DFT results

Q: What does PET-OMat-S (machine-learned potential) give for Ga₂InAs₂Sb in Imm2, no. 44 (biaxial ε_∥ = -2%, (001) plane) (remark: without LO-TO splitting)?
A: The highest Γ-point phonon frequency is 247 1/cm.

Q: What does PBE+D3(BJ) give for MgSnO2 in Pm (at 7.5 GPa)?
A: The volume is 13.9 Å^3/atom.

Q: What does r2SCAN meta-GGA give for rock-salt lanthanum monotelluride in Fm-3m, no. 225?
A: The DOS within ~0.2 eV of E_F is 0.685 states/eV per atom, the ⟨v_F⟩ is 6.584 10⁵ m/s, the G_Hill is 23.34 GPa, the VRH-averaged elastic modulus E is 61.90 GPa, the second-order elastic constant C11 is 146.4 GPa and the second-order elastic constant C12 is 15.90 GPa.

Task: estimate the DFT (PBE) result for KSbO₂S in P4mm, no. 99.
Answer: mass density 3.794 g/cc, mean nearest-neighbor separation 2.244 angstrom, lattice constant a 3.833 angstrom, unit cell dimension c 6.700 angstrom and mean bond length between the Sb site and its 5 nearest neighbours 2.096 angstrom

Q: What does PET-OMat-S (machine-learned potential) give for PdCoSi₂ in P2₁, no. 4?
A: The wavenumber of the lowest-lying optical phonon at the Brillouin zone centre (negative if imaginary) is 97.14 1/cm.

Q: What does PET-OMat-S (machine-learned potential) give for Heusler InCo₂Fe in Fm-3m, no. 225 (biaxial ε_∥ = +1.5%, (001) plane)?
A: The volume is 13.4 Å^3/atom.
In experiments on unstrained InCo2Fe (Fm-3m), the volume is 11.67 Å³/atom (diffraction).

Task: estimate the DFT (PBE) result for NiPtCo₆Fe₆ in P4mm, no. 99 (biaxial ε_∥ = -0.5%, (100) plane).
Answer: unit cell dimension c 20.19 angstrom, mass density 9.507 g/cc, mean nearest-neighbor separation 2.452 angstrom, shortest Ni–neighbor distance in the first coordination shell 2.463 angstrom, maximum distance from Ni to its first-shell neighbors 2.471 angstrom and strain perpendicular to the (100) plane 0.690 %

Task: estimate the PBE+D4 result for CuPt-ordered In₀.₅Ga₀.₅Sb (remark: doubtful: it includes the strain energy of another functional's geometry).
Answer: E_f -0.04 eV atom⁻¹

Q: What does r2SCAN meta-GGA give for MoP2 in Cmc21 (+3% shear strain between [100] and [010])?
A: The calculated E_gap is 0.00 eV.
Experimentally, unstrained MoP2 (orthorhombic Cmc21) has a band gap of 0 eV (metallic, no gap).

Task: estimate the RPBE result for RuCo₂Si in Fm-3m, no. 225 (with the lattice vectors of Co₂FeSi).
Answer: magnetic moment per atom 0.93 μB per atom

Q: What does MACE-MPA-0 (machine-learned potential) give for TaNbO5 in Pm (+2% uniaxial strain along [001], other dimensions held) (remark: doubtful)?
A: The strain energy is 5.310 meV per atom and the axial stress under uniaxial loading (tensile positive) is 5.734 GPa.

Task: estimate the r2SCAN meta-GGA result for Si₈C₅Ge₃ in Pm, no. 6.
Answer: lattice constant a 6.527 angstrom, cell parameter along the b axis 2.977 angstrom, unit cell dimension c 11.25 angstrom, mass density 3.881 g/cc, mean nearest-neighbor separation 1.911 angstrom and β (conventional cell) 100.5 deg

Task: estimate the DFT-LDA result for PtPdSi2 in Pmn21.
Answer: DOS within ~0.4 eV of E_F 0.265 states/eV per atom

Task: estimate the HSE06@PBE result for AlTlO₂ in Fd-3m, no. 227.
Answer: calculated lowest direct band-gap energy E_dir 3.807 eV

Task: estimate the DFT-LDA result for Li2AgIn in F-43m.
Answer: DOS within ~0.2 eV of E_F 0.319 states/eV per atom and ⟨v_F⟩ 10.34 10⁵ m/s

Q: What does DFT (PBEsol) give for Fe₆LuGe₃Si₃ in P-6m2, no. 187 (spin-restricted)?
A: The E − E_FM (reference started ferromagnetic) is 123.2 meV per Fe atom.

Task: estimate the MACE-MPA-0 (machine-learned potential) result for strontium iron niobate in P4/mmm, no. 123 (biaxial ε_∥ = +4.5%, (110) plane).
Answer: volume 14.0 Å^3/atom

Q: What does PET-OMat-S+D3(BJ) (machine-learned potential) give for ordered Mg₀.₅Zn₀.₅O in Pmc2₁, no. 26 (uniaxially strained by +2% along [100])?
A: The volume is 12.1 Å^3/atom.

Q: What does DFT (PBEsol) give for Al₃P₂As in P3m1, no. 156 (sheared by +2.25% between the [11-20] and [1-100] axes)?
A: The orientationally averaged effective hole mass (harmonic average) is 0.326 mₑ, the strain energy is 1.595 meV per atom and the σ_shear is 1.074 GPa.

Task: estimate the r2SCAN meta-GGA result for MoTiN₂ in P6₃/mmc, no. 194 (biaxial ε_∥ = -3%, (0001) plane) (remark: without LO-TO splitting).
Answer: highest Γ-point phonon frequency 625 1/cm

Task: estimate the DFT (PBEsol) result for chromium disulfide in Pa-3, no. 205.
Answer: magnetic moment per atom 0.68 μB per atom

Task: estimate the PBE0 result for GaIn₂As₃ in P3m1, no. 156 (P3m1-ordered, unlike-pair fraction 17%) (remark: doubtful: it includes the strain energy of another functional's geometry).
Answer: energy relative to the P3m1 ordering with 33% unlike pairs -2.351 meV per atom

Task: estimate the Stillinger-Weber (force field) result for ordered Cd₀.₇₅Zn₀.₂₅Se in Pm, no. 6 (at p = 4 GPa).
Answer: volume 24.7 Å^3/atom

Q: What does DFT-LDA give for Al₈CuCo₆Pt in Pmmm, no. 47?
A: The E_f is -0.67 eV atom⁻¹.

Q: What does r2SCAN+D3(BJ) give for ordered Ga₂S₁.₅Se₁.₅ in P2/m, no. 10?
A: The mean bond length between the Ga site and its 6 nearest neighbours is 2.556 angstrom.

Q: What does LDA (VWN) give for pyrite-type cobalt ditelluride?
A: The calculated E_gap is 0.00 eV.
Experiment gives CoTe2 (Pnnm) a band gap of 0 eV (a metal, no gap).

Task: estimate the DFT-LDA result for ordered Ga₀.₅Al₀.₅Bi in P3m1, no. 156 (uniaxially strained by -0.8% along [0001]).
Answer: calculated E_gap 0.00 eV

Q: What does r2SCAN meta-GGA give for Al₂InGaO₆ in P-3m1, no. 164?
A: The effective mass of electrons is 0.30 mₑ.

Task: estimate the AM05 result for Al₅CoNi in R3m, no. 160.
Answer: DOS within ~0.2 eV of E_F 0.462 states/eV per atom, electron spin polarization in an energy window around E_F -9.14 % and largest atomic spin magnetic moment 0.569 Bohr magnetons

Q: What does DFT (PBEsol) give for InSc₂ in P6₃/mmc, no. 194 (biaxial ε_∥ = -2.4%, (10-10) plane)?
A: The volume is 21.6 Å^3/atom.

Q: What does HSE06@PBE give for RuLaBa₂O₆ in P-1, no. 2 (uniaxially strained by +2% along [100])?
A: The largest atomic spin magnetic moment is 1.990 Bohr magnetons.
As measured, unstrained RuLaBa2O6 (P-1) has an ordered moment of 1.96 μB (powder, for Ru, neutron diffraction).

Task: estimate the PET-OMat-S (machine-learned potential) result for Ni₆CoMn in P4/mmm, no. 123.
Answer: compression modulus 184 GPa